r²SCAN gives tetragonal MoNi (space group No. 123) a DOS within ~0.2 eV of E_F of 1.017 states/eV per atom and a mean magnitude of the group velocity on the Fermi surface of 4.045 10⁵ m/s. r²SCAN predicts that tetragonal B₂NP (space group No. 115) has an E_form of -0.4 eV/atom. r²SCAN gives monoclinic KSbS₂ (space group No. 15) (applied [001]–[010] shear of +2.25%) a m_e* of 0.49 mₑ. PBE+D3(BJ) predicts that monoclinic Sn₅Ge₅Si₂ (space group No. 8) (applied [100]–[010] shear of +5.4%) has a DOS within ~0.4 eV of E_F of 0.113 states/eV per atom. rev-vdW-DF2 predicts that hexagonal MoWSe₄ (space group No. 187) (-3.6% biaxial strain parallel to (0001), zero out-of-plane strain) has a strain energy per atom of 41.03 meV per atom and a ⟨σ_∥⟩ (tension positive) of -9.466 GPa. HSE06@PBE gives Cd8SSeTe6 (space group Pmm2) (+1% biaxial strain in the (100) plane) a calculated smallest valence-to-conduction band gap at the same k-point of 1.048 eV. GGA-PBEsol gives GeSb2Te4 (space group I-4m2) a V/N of 31 Å3/atom. GGA-PBE gives orthorhombic ZnCdNiFe (space group No. 25) (+1.2% biaxial strain parallel to (001)) a largest Ni–ligand distance in the first coordination shell of 2.918 Å and a strain perpendicular to the (001) plane of -1.334 %. GGA-PBEsol gives rhombohedral HfZnP₂ (space group No. 160) (1 GPa) a calculated bandgap energy of 0.5 eV. r²SCAN predicts that orthorhombic Ta₂O₅ (space group No. 65) (+3% axial strain along [100] at fixed cross-section) has an orientationally averaged effective hole mass (harmonic average) of 2.286 mₑ. GGA-PBE gives InAgO (space group P4222) a DOS within ~0.4 eV of E_F of 0.262 states/eV per atom. GGA-PBE predicts that baddeleyite (ZrO₂) (+1.6% biaxial strain parallel to (100), zero out-of-plane strain) has a m_e* of 1.60 mₑ. GGA-PBE gives cubic Ag₃Ta (space group No. 221) (-3% axial strain in the [111] direction) an a of 4.154 Å, a ρ of 11.70 g/cm³, a nearest-neighbor distance averaged over all atoms of 2.897 Å, a smallest first-neighbour distance of silver of 2.897 Å, a largest Ag–ligand distance in the first coordination shell of 2.978 Å and a mean transverse normal strain of 1.139 %. PW91 gives trigonal AlTi₂Hf₂N₃ (space group No. 164) (+0.75% biaxial strain parallel to (0001)) a DOS within ~0.4 eV of E_F of 0.304 states/eV per atom. MACE-MPA-0 (machine-learned potential) gives marcasite FeTe₂ (space group No. 58) (remark: doubtful: it includes the strain energy of another functional's geometry) an E_form of -0.2 eV/atom. As measured, it has a formation enthalpy of -17.3 kcal/mol (ε, 298 K). GGA-PBE predicts that orthorhombic NiCoSrBaO₅ (space group No. 47) (-1.5% biaxial strain parallel to (100)) has a DOS within ~0.2 eV of E_F of 0.765 states/eV per atom, a spin polarisation in the vicinity of the Fermi level of -84.03 %, a maximum local spin moment of 2.336 Bohr magnetons, a strain energy per atom of 3.652 meV per atom and a ⟨σ_∥⟩ (tension positive) of -3.041 GPa. GGA-PBE predicts that HfTiO4 (space group I41md) has an E_form of -3.2 eV/atom. Measurements on HfTiO4 (orthorhombic alpha-PbO2 type, disordered, Pbcn) find a formation enthalpy of -2034 kJ/mol (powder, 298 K, oxide-melt solution calorimetry with tabulated oxide enthalpies). HSE gives an atomically thin sheet of Bi₂Te₃ an electron affinity (EA) of 4.5 eV. MACE-MPA-0 (machine-learned potential) predicts that hexagonal ZrMg₄Ca (space group No. 187) has a V/N of 25 Å3/atom. GGA-PBEsol gives K2InBO4 (space group F-43m) a V/N of 16 Å3/atom. GGA-PBEsol gives trigonal In₃Sc₂YN₆ (space group No. 156) (+2% biaxial strain parallel to (0001)) an orientationally averaged effective hole mass (harmonic average) of 0.657 mₑ, a strain energy per atom of 12.10 meV per atom and a ⟨σ_∥⟩ (tension positive) of 7.704 GPa. LDA gives tetragonal Mn₄Na₄PAs₃ (space group No. 99) (-0.8% biaxial strain parallel to (100)) a maximum local spin moment of 3.673 Bohr magnetons. MACE-MPA-0 (machine-learned potential) gives monoclinic Si₂GeC (space group No. 8) (-1% axial strain in the [010] direction) (remark: doubtful: it relaxed to a cell whose proportions differ from the given one's by over 8%) a V/N of 15 Å3/atom. LDA gives trigonal Hg₃S₂Se (space group No. 156) a polycrystalline P-wave velocity of 3.203 km s⁻¹, a transverse wave speed c_T in a polycrystalline solid of 1.169 km s⁻¹ and a Θ_D (elastic) of 133.5 K. GGA-PBE predicts that cubic BiCs₃ (space group No. 225) (2 GPa) has an optical birefringence (extraordinary minus ordinary) of 0.000. HSE06@PBE gives In6P5As (space group Cm) a calculated bandgap energy of 0.9 eV. r²SCAN predicts that monoclinic ScYSi₂O₇ (space group No. 5) (+3.6% biaxial strain parallel to (001)) has a wavenumber of the lowest-lying optical phonon at the Brillouin zone centre (negative if imaginary) of 108.7 cm-1, a relative permittivity ε_r (electronic contribution, averaged over directions) of 3.231 and a static refractive index n(0) averaged over directions of 1.798. LDA predicts that monoclinic SnVS₄ (space group No. 12) has a magnetic moment per atom of 0.1 μB/atom. optB88-vdW gives trigonal HgCdSe₂ (space group No. 156) (-2.4% axial strain in the [11̄00] direction) a wavenumber of the lowest-lying optical phonon at the Brillouin zone centre (negative if imaginary) of 21.75 cm-1. RPBE predicts that C15 Fe₂Zr (space group No. 227) has a magnetic moment per atom of 1.0 μB/atom. In the lab, it shows a saturation moment per atom of 1.03 μB (MgCu2 type). vdW-DF2 predicts that cubic AuLi₃ (space group No. 225) has a V/N of 16 Å3/atom. Experiment gives it a volume of 15.64 Å³/atom (diffraction). Tersoff (force field) predicts that orthorhombic Ge₇Si (space group No. 25) (+3% biaxial strain parallel to (100)) (remark: without LO-TO splitting) has a highest-frequency Γ mode without LO–TO splitting of 402 cm-1.